Computed values

C₄PdPtRb₄ (P3̄m1, #164); PET-MAD-S 1.6 (machine-learned potential); lowest optical phonon at the zone centre (negative if imaginary) 38.97 cm⁻¹
SrTi2Si2 (P-3m1); PET-OMat-S (machine-learned potential); formation energy -0.2 eV per atom
AlGaN₂ (P3m1, #156), +3% biaxial strain in (0001), no Poisson relaxation; HSE06@PBE; theoretical band gap 3.3 eV
NaScF4 (R-3m); PBEsol; volume 12 Å³ per atom [experiment: NaScF4 (P31): volume = 12.50 Å³/atom (293 K, diffraction)]
AlAs₃Ga₂ (Imm2, #44), same cell size and shape as Ga₂AlP₃; HSE06@PBE; theoretical smallest direct gap 2.379 eV
4H-S₂Sn, +1.6% biaxial strain parallel to (0001); GW (G₀W₀@PBE); theoretical smallest direct gap 2.190 eV [experiment: unstrained S2Sn (P-3m1): smallest direct gap = 2.88 eV (optical measurement)]
CoNiO₂ (R3̄m, #166), -3.6% biaxial strain in (0001), no Poisson relaxation; PBE; density of states within about 0.2 eV of the Fermi level 0.549 states/eV per atom; mean Fermi velocity 1.541 10⁵ m/s; spin polarisation near the Fermi level -99.88 %; largest spin moment on one atom 2.319 μB; energy relative to the unstrained cell 31.91 meV/atom; mean in-plane stress, positive in tension -16.37 GPa
CdF₂ (P4₂/mnm, #136); PBEsol; energy relative to the P6222 structure -240.5 meV/atom
F₆Rb₂Ru (P3̄m1, #164); PBE; formation energy -2.3 eV per atom
HfO₈Zr₃ (Amm2, #38), -1.5% biaxial strain parallel to (010); PBEsol; volume 11 Å³ per atom
Al₂AsGaP₂ (Imm2, #44); PBEsol; volume 21 Å³ per atom
spinel Cr₂CuS₄, at a pressure of 1.5 GPa; HSEsol; largest spin moment on one atom 3.065 μB
hexagonal diamond Si, +1.2% strain applied along the [11̄00] axis; modified Tersoff (force field); energy relative to the unstrained cell 1.577 meV/atom; uniaxial stress, positive in tension 2.092 GPa
AlPt₆Zn (P4/mmm, #123), same cell size and shape as Pt₆ZnSn; WC; density of states within about 0.2 eV of the Fermi level 0.828 states/eV per atom
Pb2ZrHfO6 (R3m), +0.8% uniaxial strain along [0001]; HSE06@PBE; theoretical smallest direct gap 4.118 eV
HfSSe₃Sn, freestanding sheet; HSE06 (remark: doubtful: the run may have ended in a false, metastable or unconverged electronic or spin state); work function 6.3 eV
R-Nb₂O₅ (C2/m, #12), +1.5% [010] uniaxial strain, lateral dimensions fixed; HSE06@PBE; theoretical smallest direct gap 4.848 eV [experiment: unstrained Nb2O5 (orthorhombic, Pbam): band gap = 3.5 eV]
Br₃RbSn (Pm3̄m, #221), +1% biaxial strain parallel to (111); PBE; volume 41 Å³ per atom
Mn2SiO4 (Fd-3m); SevenNet-l3i5 (machine-learned potential) (remark: not the ground state); volume 11 Å³ per atom [experiment: Mn2SiO4 (Pnma): volume = 11.62 Å³/atom (diffraction)]
Si₄TiVZr₂ (Pmm2, #25); PBEsol; density of states within about 0.2 eV of the Fermi level 0.520 states/eV per atom
LiBiO3 (R-3), on the lattice of LiNbO3; vdW-DF-cx (remark: without LO-TO splitting); highest zone-center phonon frequency 617 cm⁻¹
Hf3ZrS8 (C2/m), +0.8% uniaxial strain along [001]; PBE+D3(BJ); energy relative to the unstrained cell 0.515 meV/atom; uniaxial stress, positive in tension 1.072 GPa
Al₇GaP₈ (Pm, #6), -2% strain applied along the [010] axis; PBEsol; volume 20 Å³ per atom
AsCuSe₂ (I4̄2d, #122); PBEsol; density 5.159 g/cm³; mean distance to the nearest neighbour 2.443 Å; lattice constant a 5.699 Å; lattice constant c 11.75 Å; shortest distance from Cu to another atom 2.388 Å
Ga₂InN₃ (Imm2, #44); PBEsol (remark: doubtful: it includes the strain energy of another functional's geometry); formation energy -0.4 eV per atom
GeN₂Zn (R3m, #160), +1% strain applied along the [0001] axis; PBEsol; energy relative to the unstrained cell 0.934 meV/atom; uniaxial stress, positive in tension 2.805 GPa
cubic Rb₂Se, at a pressure of 4 GPa; WC; theoretical smallest direct gap 2.664 eV
Cd₃MgS₆Zn₂ (P3m1, #156); PBEsol; static dielectric constant 9
NbTaV (Imma, #74), -0.75% biaxial strain parallel to (001); PBE; energy relative to the unstrained cell 1.673 meV/atom; mean in-plane stress, positive in tension -2.004 GPa
CMg₂Na₄S₂ (P4/mmm, #123); PET-OMat-S (machine-learned potential); formation energy -0.2 eV per atom
SSe₇W₄ (Pm, #6), -1% biaxial strain parallel to (001); GFN1-xTB (tight binding); volume 18 Å³ per atom
AsMg₃P (Pmm2, #25); r2SCAN; lowest optical phonon at the zone centre (negative if imaginary) 111.1 cm⁻¹